First-principles data

Formula  Symmetry  System  measured  Functional  Calculated bandgap [eV]
AuPdSn2  P-3m1, no. 164  -  -  WC  0.00
MoSSe  Cm, no. 8  -  MoSSe (P3m1): optical gap 1.68 eV (film, 1 layer, photoluminescence)  GFN1-xTB (tight binding)  1.26
GeO4Sn  P2/c, no. 13  (100) in-plane biaxial strain of -2.4%  -  DFT (LDA)  1.89
BeHgTe4Zn2  C2, no. 5  -  -  HSE06@PBE  1.82
GeO8Sn3  Immm, no. 71  -  -  HSE06@PBE  2.78
WMoBi2Br2  P-6m2  -  -  DFT (LDA)  0.00
PtS2Se2Zr  P3m1, no. 156  shear strain of +0.75% between the [0001] and [1-100] directions  -  PBE+D3(BJ)  0.00
B2In2N3P  Cm, no. 8  -  -  rev-vdW-DF2  0.00
GaInSSe  R3m, no. 160  -  -  DFT (PBEsol)  0.44
SiO2  P6222  -  SiO2 (amorphous): band gap 9.1 eV  HSE06@PBE  7.38
Sn2ZrS6  P-3m1  on the lattice of Sn2PtS6  -  HSE06@PBE  1.44
C4HfSi2Ti  P3m1, no. 156  -  -  GW (G0W0 from PBE)  1.50
MgSnTa2O8  Amm2  -0.5% biaxial strain in the (010) plane  -  DFT (PBE)  2.17
Ba3HfO9Ti2  Cmmm, no. 65  -  -  PBEsol+U  2.35
Ba2NbO6Sc  Pmm2, no. 25  -  -  DFT (PBE)  1.15
Cr5Te8  P-3m1, no. 164  external pressure of 0.5 GPa  -  DFT (LDA)  0.00